Calculated properties

With r2SCAN, we obtain for the rhombohedral V3Mo3Sb2(10-10) surface (R32) (8.1 Å thick layer) a work function φ of 4.07 eV. With HSE06, we obtain for the hexagonal TaSn2(11-20) surface (P6222) (11.6 Å thick layer) a work function φ of 4.22 eV. Calculations on the monoclinic Ba3LaO4(010) surface (C2/m) (9.4 Å thick layer) with vdW-DF-cx yield a work function φ of 0.36 eV. Calculations on the orthorhombic Ba3Rh(100) surface (Cmcm) (10.6 Å thick layer) with AM05 yield a work function φ of 0.70 eV. Calculations on the orthorhombic NaNiO2(010) surface (Pmmn) (11.3 Å thick layer) with r2SCAN (remark: doubtful: a missing or small moment may come from starting with too little spin, or none) yield a work function φ of 4.11 eV. Calculations on the (10-10) surface of TiCrAs (P-62m) (11.4 Å film) with r2SCAN (remark: doubtful) yield a work function φ of 4.04 eV. Calculations on the tetragonal Sc5CN4(100) surface (I4/m) (10.7 Å thick layer) with HISS yield a work function φ of 4.13 eV. Calculations on the tetragonal Rh2AgGa2(100) surface (P4/mbm) (10.6 Å thick layer) with PBEsol yield a work function φ of 4.58 eV. With LDA, we obtain for a nanosheet of monoclinic MnGeSe4 (P2/m) (layer count 2) a work function φ of 5.74 eV. With vdW-DF-cx, we obtain for the tetragonal MoAl(100) surface (P4/nmm) (8.0 Å thick layer) a work function φ of 4.24 eV. With r²SCAN+D3(BJ), we obtain for a sheet of 1T-TaS2 (P-3m1) (1 layer) a work function φ of 5.09 eV. In experiments on TaS2 (P-3m1), the work function is 5.2 eV. Calculations on a nanosheet of hexagonal NbS2 (P-6m2) (layer count 3) with r²SCAN+rVV10 yield a work function φ of 6.28 eV. With HISS, we obtain for the hexagonal ScCuGe(10-10) surface (P-62m) (16.7 Å thick layer) a work function φ of 3.02 eV. With HISS, we obtain for the monoclinic CoCu2Al4(100) surface (C2/m) (12.5 Å thick layer) a work function φ of 4.18 eV. Calculations on the trigonal La6Co2Pd(11-20) surface (P-31m) (7.0 Å thick layer) with r2SCAN yield a work function φ of 2.67 eV. With r2SCAN, we obtain for the (001) surface of RhNi4Cu4 (I4/mmm) (3.5 Å film) a work function φ of 4.78 eV.